{"compound": "YMnO3 (yttrium manganite)", "space_group": "P6_3cm", "method": "PBE+D3", "cell length a [angstrom]": 6.100, "lattice parameter c [angstrom]": 11.478, "observed": "a = 6.147, c = 11.437 Å (hexagonal ferroelectric, single crystal, 300 K, single-crystal X-ray diffraction)"}
{"compound": "LuCo3", "space_group": "R-3m", "method": "rev-vdW-DF2", "cell length a [angstrom]": 4.881, "lattice parameter c [angstrom]": 23.918, "observed": "a = 4.955, c = 24.101 Å (PuNi3 type, X-ray diffraction)"}
{"compound": "mullite-type BiMn2O5", "method": "BEEF-vdW", "cell length a [angstrom]": 7.672, "b-axis lattice constant [angstrom]": 8.653, "lattice parameter c [angstrom]": 5.807, "observed": "a = 7.53, b = 8.528, c = 5.754 Å (orthorhombic Pbam, phase P1 (magnetic ground state), 10 K, synchrotron powder XRD, on the paper's own axes)"}
{"compound": "HoNiSb", "space_group": "F-43m", "method": "r2SCANh", "cell length a [angstrom]": 6.274, "observed": "a = 6.262 Å (MgAgAs type (half-Heusler))"}
{"compound": "alpha-sodium iridate", "method": "BEEF-vdW", "cell length a [angstrom]": 5.550, "b-axis lattice constant [angstrom]": 9.596, "lattice parameter c [angstrom]": 5.656, "unit-cell angle β [degrees]": 109.52, "observed": "a = 5.427, b = 9.395, c = 5.614 Å (monoclinic honeycomb, single crystal, x-ray diffraction, on the paper's own axes)"}
{"compound": "BaGa4Se7 (BGSe)", "space_group": "Pc", "method": "revPBE", "cell length a [angstrom]": 7.849, "b-axis lattice constant [angstrom]": 6.779, "lattice parameter c [angstrom]": 15.329, "unit-cell angle β [degrees]": 120.74, "observed": "a = 7.625, b = 6.511, c = 14.702 Å (X-ray diffraction, on the paper's own axes)"}
{"compound": "BaTm2ZnO5", "space_group": "Pnma", "method": "revPBE+D3", "cell length a [angstrom]": 12.197, "b-axis lattice constant [angstrom]": 5.656, "lattice parameter c [angstrom]": 6.990, "observed": "a = 12.258, b = 5.684, c = 7.01 Å (diffraction, on the paper's own axes)"}
{"compound": "Tm2S3 (thulium(III) sulfide)", "space_group": "Ia-3", "method": "BLYP", "cell length a [angstrom]": 12.731, "observed": "a = 12.449 Å (θ, Mn2O3 type)"}
{"compound": "ferruccite (sodium tetrafluoroborate)", "space_group": "Cmcm", "method": "BEEF-vdW", "cell length a [angstrom]": 6.935, "b-axis lattice constant [angstrom]": 6.365, "lattice parameter c [angstrom]": 6.927, "observed": "a = 6.837, b = 6.262, c = 6.792 Å (diffraction, on the paper's own axes)"}
{"compound": "BiMg2VO6 (bismuth magnesium vanadium oxide)", "space_group": "Pnma", "method": "PBE", "cell length a [angstrom]": 12.441, "b-axis lattice constant [angstrom]": 5.509, "lattice parameter c [angstrom]": 8.000}
{"compound": "apatite calcium fluoride phosphate", "method": "HSEsol", "cell length a [angstrom]": 9.302, "lattice parameter c [angstrom]": 6.814, "observed": "a = 9.391 Å (fluorapatite, natural crystal, 0.41% Cl and 1.43% rare earths)"}
{"compound": "TbN (terbium nitride)", "space_group": "Fm-3m", "method": "rVV10", "cell length a [angstrom]": 4.977, "observed": "a = 4.933 Å (NaCl type)"}
{"compound": "Cs2AgF4 (cesium silver fluoride)", "space_group": "Cmce", "method": "MS2", "cell length a [angstrom]": 14.242, "b-axis lattice constant [angstrom]": 6.498, "lattice parameter c [angstrom]": 6.495}
{"compound": "wakefieldite (cerium vanadate)", "method": "rev-vdW-DF2", "cell length a [angstrom]": 7.317, "lattice parameter c [angstrom]": 6.458, "observed": "a = 7.399, c = 6.496 Å (zircon)"}
{"compound": "Si (silicon)", "method": "rev-vdW-DF2", "cell length a [angstrom]": 5.457, "observed": "a = 5.431 Å (face-centred cubic)"}
{"compound": "L12 YPt3", "space_group": "Pm-3m", "method": "r2SCAN+D4", "cell length a [angstrom]": 4.084, "observed": "a = 4.075 Å (ordered Cu3Au type)"}